Computed values

- ReWS2Se2, freestanding sheet: WC density of states within about 0.2 eV of the Fermi level 0.484 states/eV per atom
- GaAgSeTe in Cm, -2.4% strain along the [001] axis, no transverse cell relaxation: r²SCAN density of states within about 0.2 eV of the Fermi level 0.350 states/eV per atom, mean Fermi velocity 6.848 10⁵ m/s
- Nb4TaC5 in C2/m: r²SCAN density of states within about 0.2 eV of the Fermi level 0.335 states/eV per atom
- Co3La2 in Cmce, (001) plane strained biaxially by +2%: LDA density of states within about 0.2 eV of the Fermi level 1.010 states/eV per atom, spin polarisation near the Fermi level -33.90 %, largest spin moment on one atom 0.796 μB [measured: unstrained Co3La2 (Cmce): ordered moment = 0.35 μB (powder, for Co, neutron diffraction)]